{"compound": "orthorhombic Ag3Sn", "method": "r²SCAN+rVV10", "plasma frequency along a [eV]": 7.12, "plasma frequency along b [eV]": 6.43, "plasma frequency along c [eV]": 6.09, "highest plasma frequency of any direction [eV]": 7.12}
{"compound": "AuScTe2", "space_group": "R3m", "method": "HSE06", "calculated least direct gap [eV]": 1.54, "density [g/cm³]": 7.13, "energy above competing phases [meV/atom]": 48}
{"compound": "Ba4Pd6Sb17", "space_group": "I-43m", "method": "r²SCAN", "volume [Å³ per atom]": 31}
{"compound": "Ra2PbTiO6", "space_group": "P4mm", "method": "r²SCAN", "density [g/cm³]": 8.89, "energy above competing phases [meV/atom]": -5, "cohesive energy [eV/atom]": 5.32}
{"compound": "KGa5Te8", "space_group": "P2", "method": "r²SCAN", "formation energy [eV per atom]": -0.5}
{"compound": "AlWO4", "space_group": "Pmn21", "method": "r²SCAN+U", "density [g/cm³]": 7.00, "energy above competing phases [meV/atom]": 123, "experimental value": "AlWO4 (C2/m): density 7.69 g/cm³ (single crystal)"}
{"compound": "2H-WTe2", "space_group": "P6_3/mmc", "system": "temperature: 900, bands: hse06, carriers: electrons, doping: 19", "method": "perturbation theory (r²SCAN)", "electronic permittivity, as AMSET was given it": 14.4}
{"compound": "Lu5Y5Ni4Pt4Au2Sn2Bi4Sb4", "space_group": "I-4", "method": "r²SCAN", "net magnetic moment [μB per atom]": 0.0}
{"compound": "Bi4Te", "space_group": "P3m1", "method": "r²SCAN+rVV10", "calculated band gap [eV]": 0.0}
{"compound": "ordered Cd0.5Zn0.5HfN2", "space_group": "R3m", "method": "r²SCAN+rVV10", "volume [Å³ per atom]": 12}
{"compound": "Na2FeRhO4", "space_group": "P2/m", "method": "r²SCAN+U", "shear modulus [GPa]": 76, "Young's modulus [GPa]": 191}
{"compound": "ZnSnTe2", "space_group": "R3m", "system": "temperature: 600, bands: hse06, carriers: holes, doping: 19", "method": "perturbation theory (r²SCAN)", "electronic permittivity, as AMSET was given it": 11.3}
{"compound": "Cu2Be13Te14", "space_group": "Pm", "method": "r²SCAN", "formation energy [eV per atom]": -0.4}
{"compound": "Ba2LaAs2Br", "space_group": "P-3m1", "method": "HSE06", "formation energy [eV per atom]": -1.8}
{"compound": "BaAg2GeTe4", "space_group": "I-42m", "method": "HSE06", "calculated least direct gap [eV]": 0.32, "density [g/cm³]": 5.88, "energy above competing phases [meV/atom]": 6}
{"compound": "CSe2(100)", "space_group": "I-42d", "method": "r²SCAN+rVV10", "surface energy [J/m²]": 0.3}
{"compound": "Cs8AlO4", "space_group": "I-42m", "system": "wavelength: 555, thickness: 200", "method": "r²SCAN", "redness a*": 2, "yellowness b*": -16, "chroma C*": 16, "share of sunlight that a flat surface absorbs [%]": 76, "transmittance of daylight through a film 200 nm thick [%]": 53, "width of the hyperbolic range of photon energy [eV]": 0.00}
{"compound": "Th2SiH2S", "space_group": "P-3m1", "system": "temperature: 300", "method": "r²SCAN", "lattice thermal conductivity in its best direction at 300 K by the Boltzmann equation in r2SCAN [W/(m K)]": 15.05, "mean lattice thermal conductivity with one isotope of each element at 300 K by the Boltzmann equation in r2SCAN [W/(m K)]": 13.44, "share of the heat-carrying phonons' scattering that is by four-phonon collisions at 300 K by the Boltzmann equation in r2SCAN [%]": 5.3, "free path beyond which half of the heat is carried at 300 K by the Boltzmann equation in r2SCAN [nm]": 63.8, "lattice thermal conductivity along a at 300 K by the Boltzmann equation in r2SCAN [W/(m K)]": 15.05, "lattice thermal conductivity along b at 300 K by the Boltzmann equation in r2SCAN [W/(m K)]": 15.05}
{"compound": "ordered In0.5Al0.5N(010)", "space_group": "Pna2_1", "method": "r²SCAN+rVV10", "surface energy [J/m²]": 2.2}
{"compound": "Ni2Ir2Pt", "space_group": "C2/m", "method": "r²SCAN", "formation energy [eV per atom]": 0.0}
{"compound": "MgHgSi2As4", "space_group": "I-4", "method": "r²SCAN+rVV10", "bulk modulus [GPa]": 69}
{"compound": "Fe3Ni(21-31)", "space_group": "R-3m", "method": "r²SCAN", "surface energy [J/m²]": 2.6}
{"compound": "HfNb2B2N2", "space_group": "R-3m", "method": "rev-vdW-DF2", "volume [Å³ per atom]": 10}
{"compound": "Tc4GeSi", "space_group": "P4/mmm", "system": "(110) surface", "method": "PBEsol", "surface energy [J/m²]": 2.3}
{"compound": "La3BiThSbHO3", "space_group": "Pmm2", "method": "r²SCAN", "net magnetic moment [μB per atom]": 0.0}
{"compound": "(NO)F·3HF(31-1)", "space_group": "Cc", "method": "r²SCAN+rVV10", "surface energy [J/m²]": 0.2}
{"compound": "Ca2Si5N8(11-1)", "space_group": "Cc", "method": "r²SCAN", "remark": "may be polar", "surface energy [J/m²]": 2.2}
{"compound": "In6GaSnO12", "space_group": "R-3", "method": "r²SCAN", "resistivity at 300 K of a square wire 8 nm wide in r2SCAN [μΩ cm]": 74.8}
{"compound": "BaLa2PtO5", "space_group": "P4/mbm", "method": "r²SCAN", "volume [Å³ per atom]": 16, "experimental value": "volume 15.73 Å³/atom (diffraction)"}
{"compound": "Mg2Ti3O8", "space_group": "Pmn2_1", "system": "gap: HSE06, wavelength: 589, thickness: 500", "method": "r²SCAN with independent particles and HSE06's gap, where absorption reaches 1 per μm", "remark": "by direct transitions alone, 0.27 eV above the indirect gap", "photon energy at which absorption reaches 1 per μm [eV]": 4.72}
{"compound": "TiNi2In2", "space_group": "P-3m1", "method": "G0W0 from r²SCAN", "lifetime of electrons at 2 eV by G0W0 [fs]": 2.7, "inelastic mean free path of electrons at 2 eV by G0W0 [nm]": 1.4, "inelastic mean free path of electrons at 5 eV by G0W0 [nm]": 1.1, "lifetime of holes at 2 eV by G0W0 [fs]": 9.5, "inelastic mean free path of holes at 2 eV by G0W0 [nm]": 1.2}
{"compound": "Rb4Au3Br", "space_group": "P4/mmm", "method": "r²SCAN", "formation energy [eV per atom]": -0.7}